Within HSE06, rhombohedral Al3GaInSb5 [R3m] is found to have a lattice parameter a of 4.412 Å, a unit-cell parameter c of 54.03 Å, a density of 4.781 g/cc, an average nearest-neighbor distance of 2.679 Å and a minimum nearest-neighbour distance of 2.650 Å. Within r2SCAN, trigonal MoP2V [P-3m1] is found to have a lattice parameter a of 3.174 Å and a unit-cell parameter c of 6.331 Å. Within r2SCAN, the point defect Ge_P (site 2 of 4) in monoclinic Al7As4InP4 [Pm] (1 in 16) is found to have a lattice parameter a of 6.882 Å, a unit cell dimension b of 3.974 Å, a unit-cell parameter c of 13.12 Å, a mean dopant-site bond length (CN = 4) of 2.441 Å and an atomic volume change ΔΩ/Ω_0 of 0.517 %. orthorhombic GeNTa3 [Cmcm] was studied in r2SCAN, where its lattice parameter a equals 3.335 Å, its unit cell dimension b equals 10.47 Å and its unit-cell parameter c equals 8.172 Å. Within PBEsol, the point defect Mo_Cr in tetragonal Cr2Pd9Zn [P4/mmm] (1 in 8) (remark: not the ground state) is found to have a lattice parameter a of 3.841 Å, a unit-cell parameter c of 11.55 Å, a mean dopant-site bond length (CN = 12) of 2.702 Å and an atomic volume change ΔΩ/Ω_0 of 0.409 %. Within r2SCAN, orthorhombic Mg5Sb [Cmmm] is found to have a lattice parameter a of 4.419 Å, a unit cell dimension b of 14.02 Å and a unit-cell parameter c of 4.369 Å. cubic GaMnRh2 [Fm-3m] was studied in r2SCAN, where its lattice parameter a equals 6.021 Å, its density equals 10.05 g/cc, its average nearest-neighbor distance equals 2.607 Å and its minimum nearest-neighbour distance equals 2.607 Å. Within r2SCAN, Sn substituting for As in Sr5Si2As [Fmmm] (1 in 4) is found to have a lattice parameter a of 11.53 Å, a unit cell dimension b of 11.52 Å, a unit-cell parameter c of 15.56 Å, a mean dopant-site bond length (CN = 10) of 3.557 Å and an atomic volume change ΔΩ/Ω_0 of 1.967 %. Within r2SCAN, the point defect Sb_Te (site 3 of 4) in orthorhombic CdHg2Te3 [Pmm2] (8.33% Sb) is found to have a lattice parameter a of 4.635 Å, a unit cell dimension b of 14.00 Å, a unit-cell parameter c of 6.516 Å, a mean dopant-site bond length (CN = 4) of 2.742 Å and an atomic volume change ΔΩ/Ω_0 of -0.541 %. tetragonal CuPt6Zr [P4/mmm] was studied in r2SCAN, where its lattice parameter a equals 3.958 Å and its unit-cell parameter c equals 7.838 Å. The point defect Cr_Mo (site 1 of 2) in monoclinic C7Mo2NbTa4 [Cm] (1 in 6) was studied in r2SCAN, where its lattice parameter a equals 10.43 Å, its unit cell dimension b equals 3.131 Å, its unit-cell parameter c equals 9.400 Å, its mean dopant-site bond length (CN = 6) equals 2.170 Å and its atomic volume change ΔΩ/Ω_0 equals -0.363 %. Within r2SCAN, the point defect Se_Sb (site 2 of 8) in rhombohedral ordered In0.75Al0.25Sb [R3m] (4.17% Se) is found to have a lattice parameter a of 4.575 Å, a unit-cell parameter c of 89.43 Å, a mean dopant-site bond length (CN = 4) of 2.785 Å and an atomic volume change ΔΩ/Ω_0 of 0.029 %. Within PBEsol, the point defect Ru_Co in cubic AlCoFeNi [F-43m] (1 in 8) is found to have a lattice parameter a of 5.673 Å, a mean dopant-site bond length (CN = 8) of 2.506 Å and an atomic volume change ΔΩ/Ω_0 of 1.136 %. Pt substituting for Ni in Cr2NiB2 [Immm] (1 in 7) was studied in r2SCAN, where its lattice parameter a equals 3.047 Å, its unit cell dimension b equals 4.395 Å, its unit-cell parameter c equals 6.631 Å, its mean dopant-site bond length (CN = 4) equals 2.107 Å and its atomic volume change ΔΩ/Ω_0 equals 2.443 %. tetragonal Cu2Ge2Pr [I4/mmm] was studied in PBEsol, where its lattice parameter a equals 4.082 Å and its unit-cell parameter c equals 10.16 Å. In experiments on it, a = 4.154, c = 10.206 Å (CeAl2Ga2 type). K3NbO8 [I-42m] was studied in r2SCAN, where its lattice parameter a equals 6.815 Å and its unit-cell parameter c equals 7.752 Å. As measured, it has a = 6.79, c = 7.88 Å (K3CrO8 type). hexagonal MoN2Nb [P63/mmc] was studied in r2SCAN, where its lattice parameter a equals 2.904 Å and its unit-cell parameter c equals 11.44 Å. trigonal FeGe2Hf6 [P31m] was studied in r2SCAN, where its lattice parameter a equals 7.522 Å and its unit-cell parameter c equals 3.461 Å. tetragonal HfNi2Si2 [I4/mmm] was studied in r2SCAN, where its lattice parameter a equals 3.724 Å and its unit-cell parameter c equals 9.623 Å. Within r2SCAN, KTlO2 [R-3m] is found to have a lattice parameter a of 3.449 Å and a unit-cell parameter c of 18.30 Å. Measurements on KTlO2 (R-3m) find a = 3.43, c = 18.3 Å (α-NaFeO2 type). Within PBEsol, cubic Pd3Sb4U3 [I-43d] is found to have a lattice parameter a of 9.587 Å. As measured, Pd3Sb4U3 (I-43d) has a = 9.684 Å. Within r2SCAN+D3(BJ), the point defect Se_Te (next to 1 Sn, 1 Ti and 1 Zr) in monoclinic SnTe8TiZr2 [P2/m] (1 in 16) is found to have a lattice parameter a of 6.544 Å, a unit cell dimension b of 8.038 Å, a unit-cell parameter c of 6.906 Å, a mean dopant-site bond length (CN = 3) of 2.669 Å and an atomic volume change ΔΩ/Ω_0 of -1.086 %. Titanium-site vanadium in cubic As3Ti4 [I-43d] (1 in 16) was studied in r2SCAN, where its lattice parameter a equals 7.648 Å, its mean dopant-site bond length (CN = 9) equals 2.692 Å and its atomic volume change ΔΩ/Ω_0 equals -0.558 %. orthorhombic LuO24Sr11 [Amm2] was studied in PBEsol, where its lattice parameter a equals 9.610 Å, its unit cell dimension b equals 15.58 Å and its unit-cell parameter c equals 8.020 Å.